First-principles data

| Crystal | Space group | Case | Method | Remark | Result | experiment |
|---|---|---|---|---|---|---|
| orthorhombic KFeO2 (potassium ferrite) | Pbca | - | PBE+U | in its own antiferromagnetic order | net spin moment 0.00 μB per atom | - |
| monoclinic InCsTe2 | C2/c | geometry from r2SCAN plus rVV10 nonlocal correlation | HISS | - | computed Eg 2.60 eV | InCsTe2 (I4/mcm): band gap = 2.16 eV |
| orthorhombic Li2SiO3 (lithium metasilicate) | Cmc2_1 | - | HSE06 | - | cell parameter a 9.361 Å; lattice constant b 5.377 Å; unit cell dimension c 4.675 Å | a = 9.36, b = 5.395, c = 4.675 Å (diffraction, on the paper's own axes) |
| demicheleite-(Cl) (bismuth sulfochloride) | - | - | HSE06 | - | ΔEf -0.67 eV per atom | formation enthalpy = -207.5 kJ/mol (powder, 298 K, decomposition pressure measurements) |